DFT results

Task: estimate the HSE06@PBE result for KLaSn₂O₆ in P4/mmm ((001)-plane biaxial strain: +1%).
Answer: computed Eg (direct) 3.581 eV

Task: estimate the SevenNet-l3i5 (machine-learned potential) result for MnInGaO₄ in R3m (remark: not the ground state).
Answer: Hill shear modulus 39.73 GPa, Hill Young's modulus EH 108.6 GPa, C11 184.6 GPa, C12 102.2 GPa, C13 107.9 GPa and C33 217.2 GPa

Q: What does B3LYP give for 3C-SiC in F4̄3m ((001)-plane biaxial strain: +1%)?
A: The computed band gap is 2.90 eV.
In experiments on unstrained SiC (β (cubic, 3C), F-43m), the band gap is 2.3 eV.

Q: What does PET-MAD-S 1.6 (machine-learned potential) give for V₆CN₅ in P2/m ((001)-plane biaxial strain: +2%)?
A: The total energy per atom referenced to zero strain is 7.659 meV/atom and the mean in-plane stress σ∥ (positive = tensile) is 6.885 GPa.

Task: estimate the GGA-PBEsol result for NiZn₅O₆ in P3m1 ((0001)-plane biaxial strain: -2%).
Answer: cell length a 3.161 Å, cell parameter along the c axis 15.96 Å, crystal density 5.790 g/cc, nearest-neighbor distance averaged over all atoms 1.953 Å, shortest Zn nearest-neighbour distance 1.954 Å and longest Zn–neighbour distance in the first coordination sphere 1.971 Å

Q: What does PET-OMat-S (machine-learned potential) give for Li12TeMoN8 in P-4m2 (remark: without LO-TO splitting)?
A: The highest-frequency Γ mode without LO–TO splitting is 842 cm⁻¹.

Task: estimate the r²SCAN result for Mg₂NiCd₂Zn in F222.
Answer: cell length a 5.349 Å, unit-cell edge length b 8.665 Å, cell parameter along the c axis 18.41 Å, crystal density 6.187 g/cc, nearest-neighbor distance averaged over all atoms 2.639 Å and shortest Cd nearest-neighbour distance 2.692 Å

Q: What does GGA-PBEsol give for ScCu₂ in I4/mmm?
A: The DOS within ~0.2 eV of EF is 0.390 states/eV per atom, the average Fermi velocity is 5.000 10⁵ m/s and the melting temperature Tm is 1102 K.
Experiment gives it a melting point of 1263 K.